B3As2Sb (space group Imm2), +3% uniaxial strain along [010], other dimensions held
functional: PBEsol
energy relative to the unstrained cell: 11.36 meV/atom
uniaxial stress, positive in tension: 7.920 GPa

Ga3P2As (space group P3m1), +3% biaxial strain in the (0001) plane, other dimensions held
functional: PBEsol
energy relative to the unstrained cell: 20.51 meV/atom
mean in-plane stress, positive in tension: 5.206 GPa

Sc2MnCo2Sn (space group P-3m1)
functional: MACE-MPA-0 (machine-learned potential)
energy of formation: -0.28 eV per atom

HgZn2CdSSe3 (space group Cm), +0.75% biaxial strain in the (001) plane
functional: BEEF-vdW
energy relative to the unstrained cell: 0.503 meV/atom
mean in-plane stress, positive in tension: 0.485 GPa

ScNiSn (space group P63mc)
functional: LDA
remark: doubtful: it includes the strain energy of another functional's geometry
energy of formation: -0.60 eV per atom

WRe2S5Te (space group P3m1)
functional: r2SCAN+D3(BJ)
energy of formation: -0.50 eV per atom

Sc2GeTe4 (space group R-3m)
functional: LDA
density of states within about 0.2 eV of the Fermi level: 0.993 states/eV per atom

Tl2ZrF6 (space group P-3m1), +2% biaxial strain in the (0001) plane
functional: LDA
calculated band gap: 4.76 eV

In2NBi (space group P4/nmm)
functional: PBEsol
volume: 21.5 Å³ per atom

alpha-calcium difluoride, +3% biaxial strain in the (110) plane
functional: PET-OMat-S (machine-learned potential)
volume: 14.5 Å³ per atom
observed: unstrained CaF2 (Fm-3m): volume 13.59 Å³/atom (298 K, diffraction)

Na2H2SSe (space group Pm)
functional: WC
mean electron mass: 0.30 electron masses

Rb2ZnF6 (space group Fm-3m)
functional: MS-PBEl
volume: 19.0 Å³ per atom

Pt2PdB (space group Imma)
functional: HSE06
energy of formation: -0.29 eV per atom

YCo4Ga (space group F-43m)
functional: r2SCAN
remark: without LO-TO splitting
top optical phonon: 287 cm⁻¹

Co4Pt5 (space group I4/mmm)
functional: PBEsol
density of states within about 0.2 eV of the Fermi level: 0.971 states/eV per atom
spin polarisation near the Fermi level: -44.18 %
shear modulus (Hill average): 105.3 GPa
Young's modulus (Hill average): 277.1 GPa
elastic constant C11: 401.8 GPa
elastic constant C12: 127.0 GPa

TiTa3Si2 (space group Fmm2)
functional: PET-OMat-S (machine-learned potential)
bulk modulus: 194 GPa

Zr2TiPtSi4 (space group Pm), on the lattice of Zr2TiNiSi4
functional: PBEsol
mean distance to the nearest neighbour: 2.496 Å
mean distance from the Pt site to its 10 nearest neighbours: 2.658 Å

Li2BaSe2 (space group P-3m1)
functional: HSE06
calculated smallest direct gap: 3.824 eV

In3Al2P4As (space group R3m)
functional: PBEsol
remark: without LO-TO splitting
top optical phonon: 437 cm⁻¹

Hf2V3Cu (space group R-3m)
functional: HSEsol+SOC
density of states within about 0.2 eV of the Fermi level: 0.821 states/eV per atom

CuGaTeS (space group Cc)
functional: HSE12s
bulk modulus: 62 GPa

NbAl4 (space group R-3m)
functional: MACE-MPA-0 (machine-learned potential)
lowest optical phonon at the zone centre (negative if imaginary): 80.17 cm⁻¹

Ta5Pt (space group Cmmm)
functional: HSE06
energy of formation: -0.28 eV per atom

MoNiAl2 (space group Fm-3m), +2% biaxial strain in the (001) plane
functional: AM05
lowest optical phonon at the zone centre (negative if imaginary): 172.2 cm⁻¹

CaZrPbO5 (space group P-1)
functional: PBEsol
static permittivity: 34.7

CdZn3S2Se2 (space group Cmm2)
functional: r2SCAN
density: 4.895 g/cm³
mean distance to the nearest neighbour: 2.405 Å
lattice constant a: 7.962 Å
lattice constant b: 8.011 Å
lattice constant c: 5.644 Å
mean distance from the Cd site to its 4 nearest neighbours: 2.564 Å

Li2LuBiTe4 (space group P2/m)
functional: r2SCAN
remark: without LO-TO splitting
top optical phonon: 198 cm⁻¹

ZnCdSi2Ge2O10 (space group C2)
functional: r2SCAN
calculated band gap: 2.75 eV

VPd2Pt (space group P4/mmm)
functional: r2SCAN+SOC
net moment: 0.35 μB per atom

TiNbAl6 (space group C2/m)
functional: PBEsol
lowest optical phonon at the zone centre (negative if imaginary): 162.6 cm⁻¹
electron-phonon coupling constant λ: 0.153
electrons' mean free path at 300 K: 13.71 nm

PbCdSn2Te4 (space group P2/m)
functional: LDA
calculated band gap: 0.00 eV

Fr2Rb2Ag4Te3Se (space group Cm)
functional: HSE06
remark: doubtful: it includes the strain energy of another functional's geometry
energy of mixing from FrRbAg2Te2 and FrRbAg2Se2 in the P-3m1 structure: 6.118 meV/atom